Calculated properties

r²SCAN+D3(BJ) run on Sb₂Se₂Te in R3m finished: lattice constant a = 4.110 Å, lattice constant c = 29.52 Å, density = 6.102 g/cm³, mean distance to the nearest neighbour = 2.903 Å, mean spacing of the layers = 9.841 Å; vs expt.: a = 4.112, c = 29.495 Å (diffraction)